Simulation summary

Q: What does HSE06@PBE give for a sheet of GeSb2Te4?
A: The calculated band gap is 0.71 eV.

Task: estimate the DFT (PBE) result for trigonal NbWCN (space group #156) (+2.4% biaxial strain parallel to (0001)).
Answer: density of states within about 0.4 eV of the Fermi level 0.419 states/eV per atom and mean in-plane stress, positive in tension 14.88 GPa

Q: What does DFT (PBE) give for trigonal MgCd3Te4 (space group #156) ([11-20] axis strained uniaxially by +3%)?
A: The mean transverse strain is -1.002 %.

Task: estimate the PW91 result for trigonal Mg2Zn4SSe5 (space group #156) (+0.8% biaxial strain parallel to (0001)).
Answer: energy relative to the unstrained cell 0.858 meV/atom and mean in-plane stress, positive in tension 0.814 GPa

Task: estimate the DFT (PBE) result for HfO2 (space group Pca21) (-2.4% uniaxial strain along [010], other dimensions held).
Answer: energy relative to the unstrained cell 8.599 meV/atom and uniaxial stress, positive in tension -9.580 GPa

Task: estimate the DFT (PBEsol) result for cubic PbHfO3 (space group Pm-3m).
Answer: volume 13.9 Å³/atom
As measured, PbHfO3 (Pbam) has a volume of 14.10 Å³/atom (100 K, diffraction).

Task: estimate the WC result for Pb2HfTiO6 (space group P4/mmm).
Answer: calculated band gap 1.65 eV

Task: estimate the PBEsol+SOC result for hexagonal BAs (space group #194).
Answer: density of states within about 0.2 eV of the Fermi level 0.304 states/eV per atom and mean Fermi velocity 11.28 10⁵ m/s